{"compound": "La2TiRuO6", "space_group": "P4/mmm", "method": "r2SCAN", "remark": "doubtful: it includes the strain energy of another functional's geometry", "formation energy per atom [eV/atom]": -2.97}
{"compound": "PbSe", "space_group": "Cmcm", "method": "PET-MAD-S 1.6 (machine-learned potential)", "remark": "doubtful: it includes the strain energy of another functional's geometry", "formation energy per atom [eV/atom]": -0.64, "measured": "PbSe (Fm-3m): formation enthalpy = -99.26 kJ/mol (powder, oxide-melt solution calorimetry)"}
{"compound": "rhombohedral AgCu3Ni2Sn2", "space_group": "R3m", "method": "PBE", "formation energy per atom [eV/atom]": 0.02}
{"compound": "Y5Si3B", "space_group": "P63/mcm", "method": "r2SCAN", "formation energy per atom [eV/atom]": -0.64}